Simulation summary

We ran GGA-PBE on a (110)-oriented surface of Rb2ClBr [P4/mmm] (5.8 Å thick) and found that its ionization potential is 5.4 eV.
When MnLi5NaCl8 [Immm] is calculated with RPBE, the net moment is 0.3 μB per atom.
When zinc on the palladium site (ZnPd) (site 1 of 3) in Pd4Pt2Si3 [Amm2] (on 1 of 16 sublattice sites) is calculated with SevenNet-l3i5 (machine-learned potential), the substitution energy is 1.1 eV.
When the (010) surface of HfWO4 [Cmmm] (13.9 Å film) is calculated with r²SCAN, the density of states within about 0.2 eV of the Fermi level is 0.587 states/eV per atom.
We ran GGA-PBE on Zr7HfC6N2 [C2/m] and found that its energy of formation is -1.3 eV per atom.
When MoW [Cmme] is calculated with r²SCAN (remark: doubtful: it includes the strain energy of another functional's geometry), the energy of formation is 0.0 eV per atom.
When a sheet of ZrTeSe is calculated with PW91, the work function is 5.0 eV.
We ran PBE0@PBE on a (010)-oriented surface of SnMgO2 [P2_1/m] (7.0 Å thick) and found that its ionization potential is 5.7 eV.
We ran GGA-PBEsol on niobium on the titanium site (NbTi) (site 3 of 3) in Ti3ZrO8 [Pm] (on 1 of 6 sublattice sites) (remark: doubtful) and found that its calculated widest gap near the Fermi level is 2.915 eV.
When a two-dimensional (2D) nanosheet of W2Se3Te [Pmn2_1] (1 ML) is calculated with rev-vdW-DF2, the mean distance to the nearest neighbour is 2.574 Å, the height between the outermost atoms is 3.582 Å, the lattice constant a is 3.358 Å and the lattice constant b is 5.803 Å.
We ran revPBE+D3(BJ) on β-Ga2O3 [C2/m] and found that its volume is 11 Å³ per atom. As measured, Ga2O3 (C2/m) has a volume of 10.44 Å³/atom (273 K, diffraction).
When neutral antisite tellurium on the silver sublattice (TeAg) in AgBiSeTe [R3m] (28-atom simulation cell, with respect to the elemental phases) is calculated with GGA-PBE, the defect formation energy is 1.3 eV.
We ran SevenNet-l3i5+D3(BJ) (machine-learned potential) on a (0001)-oriented surface of GaInO3 [R-3] (9.4 Å thick) and found that its surface energy is 1.3 J/m².
We ran GGA-PBE on the (11-20) surface of GaAlSb2 [R3m] (8.6 Å film) and found that its calculated smallest direct gap is 1.110 eV.
When Ru2PAs [Pmn2_1] is calculated with WC, the density of states within about 0.2 eV of the Fermi level is 0.588 states/eV per atom.
When neutral antisite aluminum on the tantalum sublattice (AlTa) in Al5TaTi2 [P4/mmm] (32-atom simulation cell, with respect to the elemental phases) is calculated with GGA-PBE (remark: doubtful: it includes the strain energy of another functional's geometry), the defect formation energy is -0.1 eV.
We ran GGA-PBEsol on a neutral molybdenum-site vacancy (VMo) (site 1 of 2) in Mo3TaN4 [P-6m2] (32-atom simulation cell) and found that its density of states within about 0.4 eV of the Fermi level is 0.330 states/eV per atom.
When a two-dimensional (2D) nanosheet of CdCl2 (cadmium chloride) [R-3m] (2L) is calculated with DFT-LDA, the ionization potential is 8.0 eV.
We ran optB86b-vdW on a (110)-oriented surface of CoMn [Pm-3m] (6.0 Å thick) and found that its net moment is 1.9 μB per atom.
When the (010) surface of PtPdSe2S2 [P21/c] (11.1 Å film) is calculated with GGA-PBE (remark: doubtful: it includes the strain energy of another functional's geometry), the surface energy is 0.7 J/m².
When a (10-10)-oriented surface of TaSiC2 [P6_3mc] (11.1 Å thick) is calculated with GGA-PBEsol, the work function is 4.8 eV.
We ran HSE06@PBE on a two-dimensional (2D) nanosheet of alpha-lead(II) oxide (4L) and found that its calculated band gap is 2.3 eV. When bulk PbO (tetragonal alpha-PbO, P4/nmm) is measured, the band gap is 1.9 eV (optical measurement).
We ran GGA-PBE on a (110) thin film of Sn (tin) (around 10 angstroms thick, outermost tin swapped out for indium) and found that its mean distance to the nearest neighbour is 3.086 Å, its height between the outermost atoms is 8.498 Å and its distance from a replaced site to the nearest atom of the rest of the film is 3.095 Å.
When the (11-20) surface of NaBiS2 [R-3m] (12.2 Å film) is calculated with revPBE+D3(BJ), the ionization potential is 4.7 eV.